formula	space group	case	experiment	theory	remark	result
SnCuAuAg	P3m1, #156	-	-	r2SCAN+D3(BJ)	doubtful	mean Fermi velocity ⟨v_F⟩ 9.968 10⁵ m/s
AlSb	P4/mmm	on the lattice of GaSb	-	WC	doubtful	mean Fermi velocity ⟨v_F⟩ 9.710 10⁵ m/s
MoWN2	P3m1, #156	-	-	PBEsol	doubtful: the k-mesh, or the interpolation on it, may be too coarse	mean Fermi velocity ⟨v_F⟩ 3.572 10⁵ m/s
rock-salt NiH	-	-	-	r2SCAN	-	mean Fermi velocity ⟨v_F⟩ 4.454 10⁵ m/s
TiHfN2	P-6m2, #187	+0.75% shear strain between [11-20] and [1-100]	-	r2SCAN	doubtful	mean Fermi velocity ⟨v_F⟩ 4.203 10⁵ m/s
TiTaN2	P4/mmm	-	-	WC	doubtful	mean Fermi velocity ⟨v_F⟩ 8.074 10⁵ m/s
NiCoRuCu	F-43m, #216	-	-	PBEsol	-	mean Fermi velocity ⟨v_F⟩ 1.404 10⁵ m/s; maximum site-projected spin moment 2.000 Bohr magnetons
L21 SnCo2Ti	-	-	ordered moment 1.03 μB (for Co, Moment per Co)	PBE	-	mean Fermi velocity ⟨v_F⟩ 3.410 10⁵ m/s; maximum site-projected spin moment 1.052 Bohr magnetons; directionally averaged bare plasma frequency 2.695 eV; product of resistivity and electron mean free path, averaged over directions 26.91 10⁻¹⁶ Ω m²